Calculated properties

## trigonal NaGd(SO<sub>4</sub>)<sub>2</sub>·H<sub>2</sub>O [P3<sub>2</sub>21, #154]
r2SCAN+rVV10 results
volume: 11 Å³ per atom
lab value: volume = 11.64 Å³/atom (296 K, diffraction)